First-principles data

We ran mBJ on PbSi2C3 (space group Imm2, #44) (+1.6% uniaxial strain parallel to [010]) and found that its harmonic mean of the directional hole effective masses is 0.862 mₑ.
When Hf2ZrTiO8 (space group Pmm2) (at 4.5 GPa) is calculated with LDA, the atomic volume is 10.1 Å³ per atom.
Experiment gives GeZrO4 (I41/a) a highest zone-centre phonon of 802 cm⁻¹ (powder, Raman spectroscopy). We ran PBE on GeZrO4 (space group P-4m2, #115) (remark: without LO-TO splitting) and found that its ω_max(Γ) is 674 cm⁻¹.
When a sheet of InSe (+0.5% biaxial strain in its plane) is calculated with AM05, the CBM depth below vacuum is 4.39 eV.